{"compound": "Ti-Ga compound Ti₅Ga₄", "space_group": "P6₃/mcm, hexagonal", "system": "uniaxial [0001] strain of +3%", "lab value": "unstrained Ti5Ga4 (P63/mcm): volume 16.21 Å³/atom (diffraction)", "method": "DFT (r2SCAN)", "volume [Å³/atom]": 16.2}
{"compound": "Sc₂AlBiO₆ (scandium aluminum bismuth oxide)", "space_group": "R3, rhombohedral", "method": "MACE-MPA-0 (machine-learned potential)", "volume [Å³/atom]": 12.3}